DFT results

Task: estimate the AM05 result for Ir(Co) in RuCo2CuAl4 intermetallic [C2/m] (1 in 8).
Answer: mean density of states in a window of roughly ±0.4 eV centred on EF 0.406 states/eV per atom

Q: What does r2SCAN give for Ge(Sn) in PtNi5Sn2 intermetallic [I4/mmm] (1 in 8)?
A: The substitutional energy is -0.06 eV.

Q: What does HSE12 give for Ca2Mg3Pd intermetallic [R-3m]?
A: The mean density of states in a window of roughly ±0.4 eV centred on EF is 0.435 states/eV per atom.

Q: What does HSE06 give for S substituting for O in ilmenite-type MgGeO3 [R-3] (16.7% S)?
A: The theoretical largest gap near EF is 4.503 eV and the theoretical energy gap between occupied and unoccupied states is 4.503 eV.
Experimentally, undoped MgGeO3 (Pbca) has an optical gap of 5.68 eV (polycrystal, 295 K, diffuse reflectance).

Task: estimate the r2SCAN result for C(O) in lanthanum zinc oxide La2ZnO2 [I4/mmm] (1 in 10).
Answer: mean density of states in a window of roughly ±0.4 eV centred on EF 0.332 states/eV per atom

Q: What does r2SCAN give for the (10-11) surface of scandium sulfide Sc4S [R-3m] (8.8 Å film) (remark: doubtful: the cells may differ in a second way, such as a distortion that only some of them made, so their differences needn't come from the stated change)?
A: The mean density of states in a window of roughly ±0.2 eV centred on EF is 1.293 states/eV per atom.

Q: What does r2SCAN give for Sr(Ca) in CaAgZn4 intermetallic [F-43m] (1 in 4)?
A: The substitutional energy is 0.45 eV.

Q: What does HSE12 give for Ni(Pd) in Y2Pd2In intermetallic [P4/mbm] (1 in 12)?
A: The mean density of states in a window of roughly ±0.4 eV centred on EF is 0.381 states/eV per atom.

Task: estimate the PET-OMat-S (machine-learned potential) result for Hg2ZnS3 [Cmc21].
Answer: formation energy -0.35 eV atom⁻¹

Q: What does PBEsol give for Cl(O) in barium ruthenium indium oxide Ba2RuInO6 [Fm-3m] (1 in 18) (remark: not the ground state)?
A: The substitutional energy is 2.05 eV.

Task: estimate the HSE12 result for the (100) surface of strontium lanthanum gallium oxide SrLaGaO4 [I4mm] (5.8 Å film).
Answer: valence band maximum below the vacuum level 5.29 eV

Q: What does r2SCAN+rVV10 give for neutral V(Ba) in barium cobalt fluoride BaCoF6 [R-3m] (32-atom cell, from the pure elements) (remark: doubtful: it includes the strain energy of another functional's geometry)?
A: The defect formation energy is 14.55 eV.

Q: What does SCAN+rVV10 give for rutile-type SiO2?
A: The theoretical largest gap near EF is 6.418 eV and the theoretical energy gap between occupied and unoccupied states is 6.418 eV.
In the lab, it shows an optical gap of 8.75 eV (single crystal, 290 K, optical absorption threshold).

Task: estimate the r2SCAN result for the (10-10) surface of molybdenum platinum carbide Mo2PtC [P-3m1] (5.0 Å film).
Answer: average nearest-neighbour interatomic distance 2.221 Å, vertical distance between the film's topmost and bottommost nuclei 3.708 Å and minimum nearest-neighbour distance 2.047 Å

Task: estimate the PBEsol result for neutral Si(Cu) (site 1 of 3) in strontium nickel copper silicide Sr2NiCu3Si2 [P3m1] (32-atom cell).
Answer: mean density of states in a window of roughly ±0.4 eV centred on EF 0.422 states/eV per atom

Task: estimate the PBEsol result for neutral V(F) (4-fold site) in calcium fluoride CaF2 [Pnma] (24-atom cell).
Answer: theoretical largest gap near EF 5.491 eV and theoretical energy gap between occupied and unoccupied states 0.841 eV
Experimentally, undoped CaF2 (Fm-3m) has a band gap of 12.2 eV.

Task: estimate the rev-vdW-DF2 result for the (001) surface of lead telluride PbTe2 [Pnnm] (11.8 Å film).
Answer: surface energy 0.33 J m⁻²

Q: What does PET-OMat-S (machine-learned potential) give for Sb(V) in vanadium molybdenum nitride VMoN2 [P-6m2] (1 in 9)?
A: The substitutional energy is 6.79 eV.

Task: estimate the r2SCAN result for a neutral Zr vacancy in a sheet of HfZrSSe3 (48-atom cell) (remark: doubtful).
Answer: valence band maximum below the vacuum level 6.15 eV

Task: estimate the PBEsol result for the (100) surface of NbNi2Al5 [I4/mmm] (5.9 Å film).
Answer: E_vac − EF 4.46 eV

Q: What does HSE06 give for Zn(Si) in hafnium silicide Hf5Si3 [P63/mcm] (1 in 12) (remark: doubtful: it includes the strain energy of another functional's geometry)?
A: The substitutional energy is 1.73 eV.

Task: estimate the SevenNet-0 (machine-learned potential) result for neutral V(Cl) in Cs2HfF4Cl2 [C2/m] (36-atom cell, from the pure elements).
Answer: defect formation energy 2.73 eV

Task: estimate the r2SCAN result for neutral V(Zn) (site 2 of 2) in NiCu7Zn4 intermetallic [P-1] (24-atom cell, from the pure elements).
Answer: defect formation energy 1.27 eV

Task: estimate the LDA result for the (100) surface of LaSeCl [Pnma] (7.5 Å film).
Answer: valence band maximum below the vacuum level 5.84 eV